Computed values

r2SCAN gives Co5Ga3 (Cmmm) a root-mean-square Fermi velocity of 6.30 10⁵ m/s, a plasma frequency along a of 4.78 eV, a plasma frequency along b of 4.44 eV and a plasma frequency along c of 5.03 eV.
r2SCAN predicts that KCu2NbS4 (Ama2) has a bulk modulus of 23 GPa.
r2SCAN predicts that Hg3In2S6 (R3) has a formation energy of -0.4 eV per atom.
r2SCAN gives calcium zirconium borate (R-3) a density of 3.64 g/cm³, an energy above competing phases of 9 meV/atom and a cohesive energy of 6.89 eV/atom.
r2SCAN+rVV10 predicts that InCrO3 (Pnma) has an elongation of the equilibrium shape of 1.004, a flatness of the equilibrium shape of 1.08, a mean surface energy of the equilibrium shape of 1.84 J/m² and a formation energy of a 5 nm particle of -2.008 eV per atom.
r2SCAN+U predicts that CoMnSb2O6 (C2/c) has a volume of 12 Å³ per atom.
a hydrogen-like model (on r2SCAN+rVV10's band mass) gives Al on Cd's site in CdGa2SnAs4 (I-42m) (remark: a hydrogen-like estimate) a defect's donor level by HSE06, below the conduction-band bottom of 0.00 eV and a defect's deepest level by HSE06, from the nearer band edge of 0.00 eV.
r2SCAN+rVV10 gives the K2SnSe3(111) surface (P-1) a surface energy of 0.2 J/m².
r2SCAN+D4 predicts that the HgAs2(001) surface (C2/m) has a surface energy of 0.2 J/m².
DD-r2SCANH with spin-orbit coupling gives Cs2WSe4 (Pnma) a computed band gap of 3.0 eV.
r2SCAN+rVV10 predicts that LiScSb (P4/nmm) has an elongation of the equilibrium shape of 1.15, a flatness of the equilibrium shape of 1, a mean surface energy of the equilibrium shape of 0.807 J/m² and a formation energy of a 5 nm particle of -0.723 eV per atom.
PBEsol gives SrGaSn (P63/mmc) a density of 5.58 g/cm³, an energy above competing phases of -7 meV/atom and a states at Fermi level of 0.17 per eV per atom.
G0W0 with spin-orbit coupling predicts that RbNbSBr4 (C2) has a computed band gap of 3.2 eV.
r2SCAN predicts that BaAg2GeTe4 (I222) has a formation energy of -0.6 eV per atom.
r2SCAN predicts that the (10-1) surface of Ba17Cr12RhS36 (P1) has a surface energy of 0.6 J/m².
r2SCAN gives BaInSn (P63/mmc) a magnetic moment of 0.0 μB per atom.
r2SCAN gives the PmAg3Te3(10-11) surface (R-3) a surface energy of 0.3 J/m².
r2SCAN gives K2EuWO4(PO4) (Ibca) (remark: the magnetic order is undecided) a magnetic moment of 0.5 μB per atom.
r2SCAN gives the PaIr3(221) surface (Pm-3m) a work function of 4.0 eV.
r2SCAN predicts that Hg4CdSe4S (Imm2) has a bulk modulus of 52 GPa.
PBEsol gives YCu5Sn (Pnma) a shear modulus of 50 GPa and a Young's modulus of 131 GPa.
r2SCAN+rVV10 gives Pt2Mo-type VNi2 (Immm) a formation energy of -0.2 eV per atom.
r2SCAN predicts that the CoGaGe(001) surface (P21/m) (spin-restricted) has a surface energy of 1.0 J/m².
evGW0 from r2SCAN gives monoclinic germanium phosphide a least direct gap by evGW0 of 1.47 eV. In experiments on it, the band gap is 0.9 eV.